DFT results

Heusler Co2MnSb (space group Fm-3m, cubic) by PBEsol+DMFT -> max. long-lived d moment (PM state) 3.599 μB, highest instantaneous on-site magnetic moment of the d electrons 3.734 μB
Pb2CdSnTe4 (space group P4mm), -1.6% biaxial strain in the (110) plane by DFT (PBEsol) -> computed electronic band gap 0.00 eV
Cs3PO2S2 (space group Imm2, orthorhombic) by PBEsol+U -> hole conductivity effective mass (directional harmonic mean) 1.387 mₑ
Sn6S5Se (space group P-3m1) by r2SCAN meta-GGA -> E_form -0.41 eV per atom
BiPO2F6 (space group P-1, triclinic), constrained to the SbPO2F6 lattice by r2SCAN+D3(BJ) (remark: without LO-TO splitting) -> highest optical phonon frequency at Γ 1192 1/cm
K2AuBr4 (space group P4/mmm, tetragonal) by MACE-MPA-0 (machine-learned potential) -> bulk modulus 10 GPa
AgCuAl2Te4 (space group I-42m) by HSE06 hybrid DFT -> E_form -0.48 eV per atom
zinc-blende AlAs (space group F-43m) by r2SCAN meta-GGA -> E_form -0.63 eV per atom [measured: formation enthalpy = -120 kJ/mol (298 K, thermochemical tables)]
ordered Sb2S0.5Se2.5 (space group C2/m, monoclinic) by PET-MAD-S 1.6 (machine-learned potential) -> bulk modulus 24 GPa
Na2InNbO4 (space group I-42m) by r2SCAN+D3(BJ) (remark: without LO-TO splitting) -> highest optical phonon frequency at Γ 805 1/cm
Pb2Sc2STe4 (space group R3m, rhombohedral) by rVV10 (remark: without LO-TO splitting) -> highest optical phonon frequency at Γ 227 1/cm
ZrNi2Si2 (space group I4/mmm, tetragonal) by DFT-LDA -> average volume per atom 13.2 Å³ per atom [measured: volume = 13.61 Å³/atom (diffraction)]
Hf3TeSe8 (space group R-3m, rhombohedral) by r2SCAN-L -> hole conductivity effective mass (directional harmonic mean) 0.710 mₑ
MgZn5Te2Se4 (space group Cm, monoclinic) by DFT-LDA -> average electron effective mass 0.09 mₑ
HfZrMo2Si2 (space group I4mm, tetragonal) by SCAN -> DOS near EF (about ±0.2 eV) 0.479 states/eV per atom
Be2PbSiP4 (space group I-4, tetragonal) by DFT (PBEsol) -> DOS near EF (about ±0.2 eV) 0.027 states/eV per atom, G_Hill 52.46 GPa, Young's modulus (Voigt–Reuss–Hill average) 129.7 GPa, C11 134.2 GPa, C12 56.85 GPa, C13 56.17 GPa
WRe2S5Te (space group Cm, monoclinic) by r2SCAN meta-GGA -> DOS near EF (about ±0.2 eV) 0.230 states/eV per atom
ErGeS (space group P4/nmm, tetragonal) by HSEsol -> net magnetization 0.99 μ_B/atom
Pb3MgS2Se2 (space group R3m) by DFT (PBEsol) -> E_form -0.72 eV per atom
V2IrC (space group R3m, rhombohedral), under uniaxial strain of +1% in the [11-20] direction, other dimensions fixed by DFT (PBEsol) -> DOS near EF (about ±0.2 eV) 0.591 states/eV per atom, Fermi velocity averaged over the Fermi surface 3.036 10⁵ m/s, strain energy Es 1.795 meV/atom, longitudinal stress in uniaxial tension (+) or compression (−) 4.916 GPa
Au2PdCuIn2 (space group C2, monoclinic) by HSE06 hybrid DFT (remark: doubtful: it includes the strain energy of another functional's geometry) -> E_form -0.26 eV per atom
YSc2Pd3 (space group P4/mmm, tetragonal) by DFT (PBEsol) -> resistivity ρ at 300 K 14.4 μΩ-cm
Mg3AsCl3 (space group Pm-3m, cubic) by PET-OMAD-S (machine-learned potential) -> lowest ω_opt(Γ) (< 0 if imaginary) 84.92 1/cm
K4SiGeP4 (space group I222, orthorhombic), +1% [001] uniaxial strain by HSE06 hybrid DFT -> computed minimum vertical band gap 2.284 eV